{"compound": "VCuZn2", "space_group": "P4/mmm", "method": "DFT-r2SCAN", "remark": "not the ground state; doubtful", "volume [Å³ per atom]": 13.6}
{"compound": "Sr4CoNi3Ga8", "space_group": "Cm", "method": "DFT-HSE06", "volume [Å³ per atom]": 20.2}
{"compound": "ordered Mg0.2Cd0.4Zn0.4O", "space_group": "P1", "system": "-2% biaxial strain parallel to (001)", "method": "SevenNet-0 (machine-learned potential)", "volume [Å³ per atom]": 13.9}
{"compound": "Ta4Al3", "space_group": "I4/mmm", "method": "DFT-PBEsol", "volume [Å³ per atom]": 17.1}
{"compound": "NaSnTe2", "space_group": "I4/mcm", "method": "SevenNet-l3i5 (machine-learned potential)", "volume [Å³ per atom]": 31.2}
{"compound": "Mg2ZnHgTe4", "space_group": "Pm", "method": "PET-MAD-S 1.6 (machine-learned potential)", "volume [Å³ per atom]": 32.8}
{"compound": "Sr2Ca2Bi2Se", "space_group": "I4/mmm", "system": "at a pressure of 1 GPa", "method": "DFT-PBEsol", "volume [Å³ per atom]": 33.9}
{"compound": "La4Pt3Au", "space_group": "Pmm2", "method": "PET-OMat-S (machine-learned potential)", "volume [Å³ per atom]": 26.1}
{"compound": "In3S4", "space_group": "Cmmm", "system": "-1% uniaxial strain along [010]", "method": "DFT-PBEsol", "volume [Å³ per atom]": 22.2, "experiment": "unstrained In3S4 (Fd-3m): volume = 22.02 Å³/atom (diffraction)"}
{"compound": "InAl7As7Bi", "space_group": "Cm", "method": "DFT-r2SCAN", "volume [Å³ per atom]": 24.5}
{"compound": "CeScSi", "space_group": "I4/mmm", "method": "mBEEF", "remark": "doubtful: the cell isn't fully relaxed", "volume [Å³ per atom]": 24.5, "experiment": "volume = 24.26 Å³/atom (diffraction)"}
{"compound": "MgSc3Se", "space_group": "Cmcm", "method": "SevenNet-l3i5 (machine-learned potential)", "remark": "doubtful: it relaxed to a cell whose proportions differ from the given one's by over 8%", "volume [Å³ per atom]": 22.9}
{"compound": "W6Cu7", "space_group": "R-3m", "system": "uniaxially strained by +2% along [1-100]", "method": "SevenNet-0 (machine-learned potential)", "volume [Å³ per atom]": 13.3}
{"compound": "BaSrRhH5", "space_group": "Imm2", "system": "uniaxially strained by -1.2% along [100]", "method": "vdW-DF-cx", "volume [Å³ per atom]": 14.5}
{"compound": "KAuPSe3", "space_group": "C2/m", "system": "uniaxially strained by -1.2% along [100]", "method": "DFT-PBEsol", "volume [Å³ per atom]": 26.1}
{"compound": "chalcopyrite copper aluminum selenide", "method": "MS-B86bl", "volume [Å³ per atom]": 21.9, "experiment": "volume = 21.54 Å³/atom (diffraction)"}
{"compound": "Ga2SnTe", "space_group": "I-42d", "system": "uniaxially strained by +1.5% along [100]", "method": "DFT-PBEsol", "volume [Å³ per atom]": 29.7}
{"compound": "TaPd", "space_group": "R-3m", "method": "DFT-HSE06", "volume [Å³ per atom]": 16.3}
{"compound": "Ca3Nb2O8", "space_group": "R-3m", "method": "SG4", "volume [Å³ per atom]": 14.3}
{"compound": "HfTi2SiO8", "space_group": "Immm", "method": "SevenNet-0+D3(BJ) (machine-learned potential)", "volume [Å³ per atom]": 10.3}
{"compound": "Mn2RhN", "space_group": "P-6m2", "method": "SevenNet-0 (machine-learned potential)", "volume [Å³ per atom]": 10.9}
{"compound": "ReSnS2Se2", "space_group": "P-3m1", "method": "rVV10", "volume [Å³ per atom]": 22.5}
{"compound": "Y5Mo2O12", "space_group": "C2/m", "system": "uniaxially strained by -1.5% along [100]", "method": "SevenNet-0 (machine-learned potential)", "volume [Å³ per atom]": 13.6, "experiment": "unstrained Y5Mo2O12 (C2/m): volume = 13.10 Å³/atom (diffraction)"}
{"compound": "C4H8N3O4As", "space_group": "P1", "system": "at 0.5 GPa", "method": "PET-MAD-S 1.6+D3(BJ) (machine-learned potential)", "volume [Å³ per atom]": 9.4}
{"compound": "Ta2Mo5", "space_group": "R-3m", "system": "+2% biaxial strain parallel to (10-10)", "method": "DFT-r2SCAN", "volume [Å³ per atom]": 16.6}
{"compound": "EuGe2-type barium silicide", "method": "SG4", "volume [Å³ per atom]": 24.1, "experiment": "volume = 25.20 Å³/atom (diffraction)"}
{"compound": "HfRu5Al4", "space_group": "P4/mmm", "system": "at a pressure of 5 GPa", "method": "DFT-PBEsol", "volume [Å³ per atom]": 13.6}
{"compound": "PtNb2S4Se2", "space_group": "C2/m", "system": "-1.2% biaxial strain parallel to (010)", "method": "r²SCAN+D3(BJ)", "volume [Å³ per atom]": 19.7}
{"compound": "Cu2MgSnS2Se2", "space_group": "C2", "method": "GAM", "volume [Å³ per atom]": 23.9}
{"compound": "CoCuAl2", "space_group": "Cmme", "method": "DFT-HSE06", "volume [Å³ per atom]": 12.1}
{"compound": "Hf5ZrC2P2", "space_group": "Amm2", "system": "+3% biaxial strain in the (100) plane", "method": "DFT-HSE06", "volume [Å³ per atom]": 16.6}
{"compound": "Ba2LaTaO6", "space_group": "P21/c", "system": "+1.2% biaxial strain in the (010) plane", "method": "DFT-r2SCAN", "volume [Å³ per atom]": 16.4}